Calculated properties

| Formula | Space group | Case | Method | Volume [Å³/atom] | expt. |
|---|---|---|---|---|---|
| tetragonal BeCd$_3$Se$_4$ | I$\bar{4}$2m, No. 121 | - | GGA-PBEsol | 24.7 | - |
| orthorhombic TaTiGe$_2$Si$_2$ | Amm2, No. 38 | - | r²SCAN | 15.2 | - |
| trigonal ScGa$_4$AlN$_6$ | P3m1, No. 156 | - | GGA-PBEsol | 11.7 | - |
| rhombohedral Sc$_2$S$_3$ | R$\bar{3}$c, No. 167 | - | SevenNet-0 (machine-learned potential) | 21.5 | - |
| MgTiIrGa | F-43m | - | SCAN+rVV10 | 14.5 | - |
| rhombohedral AlZn$_3$ | R$\bar{3}$m, No. 166 | - | PET-OMat-S (machine-learned potential) | 15.6 | - |
| CGeSi4 | Cm | - | GGA-PBEsol | 16.6 | - |
| α-PbO2-type GeO$_2$ | Pbcn, No. 60 | -0.75% equibiaxial strain in (001) | GGA-PBEsol | 9.1 | unstrained GeO2 (P42/mnm): volume 9.26 Å³/atom (diffraction) |
| rhombohedral ordered In$_{0.6}$Al$_{0.4}$P$_{0.4}$Sb$_{0.6}$ | R3m, No. 160 | -1.5% equibiaxial strain in (0001) | GAM | 29.7 | - |
| tetragonal LiLa$_2$CuO$_2$Te$_2$ | P$\bar{4}$m2, No. 115 | - | rMS-RPBEl | 21.1 | - |
| orthorhombic CClN | Pmmn, No. 59 | - | rVV10 | 19.0 | volume 21.63 Å³/atom (diffraction) |
| rhombohedral ordered Cd$_{0.4}$Zn$_{0.6}$S$_{0.4}$Se$_{0.6}$ | R3m, No. 160 | +2% equibiaxial strain in (11$\bar{2}$0) | r²SCAN | 24.3 | - |